Computed values

| crystal | space group | theory | result | experiment |
|---|---|---|---|---|
| Mg3NiSc4 | Im-3m | BEEF-vdW | transverse speed of sound in a polycrystal 3.238 km/s; elastic Debye temperature 388.1 K | - |
| Sc2InYN4 | Cmmm | PET-OMat-S (machine-learned potential) | volume 12.7 Å³ per atom | - |
| BeZnGe2As4 | I-42m | PET-OMat-S (machine-learned potential) | formation energy -0.16 eV per atom | - |
| Fe3N | P6_322 | MACE-MPA-0 (machine-learned potential) | volume 10.2 Å³ per atom | volume = 10.58 Å³/atom (diffraction) |